Calculated properties

Q: What does PW91 give for Au3CuSn4 in P2/m (-2.4% biaxial strain in the (010) plane)?
A: The near-Fermi-level density of states (DOS, window half-width ≈ 0.2 eV) is 0.326 states/eV per atom.

Task: estimate the DFT-PBE result for ordered Sc$_{0.75}$In$_{0.25}$N in #12 (+0.8% biaxial strain in the (100) plane).
Answer: directionally averaged hole effective mass (harmonic mean) 0.625 m_0, strain energy 1.908 meV per atom and avg. in-plane stress (+ = tension) 3.390 GPa

Task: estimate the HSE06@PBE result for an isolated sheet of BiCdClSe$_{2}$.
Answer: CBM depth below vacuum 4.71 eV

Q: What does PBE+D3(BJ) give for AuSbO2 in R-3m (remark: doubtful)?
A: The near-Fermi-level density of states (DOS, window half-width ≈ 0.2 eV) is 0.059 states/eV per atom.

Q: What does DFT-PBEsol give for YAlO3 in Imma (-2% biaxial strain in the (001) plane)?
A: The a-axis length is 5.093 Å, the unit cell dimension b is 7.267 Å, the unit-cell edge length c is 5.299 Å, the volumetric mass density is 5.550 g/cm^3, the average nearest-neighbour interatomic distance is 1.944 Å and the min. Al–1NN distance is 1.872 Å.
In the lab, unstrained YAlO3 (Pnma) shows a density of 5.37 g/cm³ (298 K, Ce-activated).

Q: What does MACE-MPA-0 (machine-learned potential) give for ilmenite cadmium metastannate in #148 (-0.5% biaxial strain in the (0001) plane)?
A: The strain energy is 0.588 meV per atom and the avg. in-plane stress (+ = tension) is -1.398 GPa.

Task: estimate the DFT-PBE result for ordered Nb$_{0.5}$Ta$_{0.5}$C in #123 (on the lattice of VTaC2).
Answer: near-Fermi-level density of states (DOS, window half-width ≈ 0.2 eV) 0.305 states/eV per atom and mean Fermi speed 9.122 10⁵ m/s

Q: What does DFT-PBEsol give for LaO$_{6}$SbTi$_{2}$ in #8 (at 16 GPa)?
A: The atomic volume is 11.2 Å³ per atom.

Task: estimate the DFT-PBE result for hafnium germanate in #30.
Answer: CBM effective mass 0.51 m_0

Task: estimate the DFT-r2SCAN result for LiO$_{6}$Te$_{2}$ in #227.
Answer: near-Fermi-level density of states (DOS, window half-width ≈ 0.4 eV) 0.062 states/eV per atom

Q: What does vdW-DF-cx give for zinc-blende ZnSe in #216?
A: The atomic volume is 22.5 Å³ per atom.
Measurements on ZnSe (F-43m) find a volume of 22.55 Å³/atom (diffraction).

Q: What does PBE+D3(BJ) give for Na5Cl4Br in I4/mmm (remark: doubtful: it includes the strain energy of another functional's geometry)?
A: The enthalpy of formation is -1.92 eV per atom.

Task: estimate the DFT-PBE result for PbMg3S4 in R3m (at 1 GPa).
Answer: a-axis length 4.057 Å, unit-cell edge length c 42.52 Å, volumetric mass density 3.356 g/cm^3, average nearest-neighbour interatomic distance 2.498 Å, min. Pb–1NN distance 2.761 Å and distance from Pb to its farthest first-shell neighbor 3.041 Å

Q: What does DFT-HSE06 give for SnSi2Ge3 in Imm2 (-3% uniaxial strain along [010], other dimensions held)?
A: The calculated minimum direct band gap is 1.077 eV.

Task: estimate the HSE06@PBE result for an isolated sheet of BiLaOS$_{2}$ (+0.8% biaxial strain in its plane).
Answer: ionization potential (IP) 5.60 eV

Q: What does DFT (LDA) give for CK$_{4}$SeZn in #160 (-3% biaxial strain in the (0001) plane, other dimensions held)?
A: The strain energy is 8.707 meV per atom and the avg. in-plane stress (+ = tension) is -1.792 GPa.

Q: What does RPBE give for O$_{7}$Sb$_{2}$Sn$_{2}$ in #227?
A: The calculated VBM–CBM gap is 2.13 eV.

Q: What does HSE06@PBE give for Ag$_{2}$NbO$_{6}$Ta in #38?
A: The calculated VBM–CBM gap is 3.11 eV.

Q: What does MACE-MPA-0 (machine-learned potential) give for O$_{2}$PrSTi in #123 (remark: not the ground state)?
A: The atomic volume is 15.1 Å³ per atom.

Task: estimate the PBE+SOC result for C$_{2}$SnTi in #166.
Answer: near-Fermi-level density of states (DOS, window half-width ≈ 0.2 eV) 0.205 states/eV per atom and mean Fermi speed 5.024 10⁵ m/s

Q: What does DFT-r2SCAN give for NaO$_{14}$S$_{2}$V$_{3}$ in #155?
A: The max. atomic spin moment m$_{s}$ is 0.000 Bohr magnetons.

Task: estimate the DFT-r2SCAN result for O$_{5}$SbTa in #51.
Answer: CBM effective mass 0.50 m_0

Q: What does PET-OMat-S (machine-learned potential) give for CoNiRuSi$_{6}$ in #44 (+1.5% shear strain between [100] and [001])?
A: The strain energy is 0.334 meV per atom and the shear stress is 0.519 GPa.

Q: What does SCAN give for Lu2TaNbO8 in Immm (-1.2% uniaxial strain along [001])?
A: The calculated minimum direct band gap is 2.769 eV.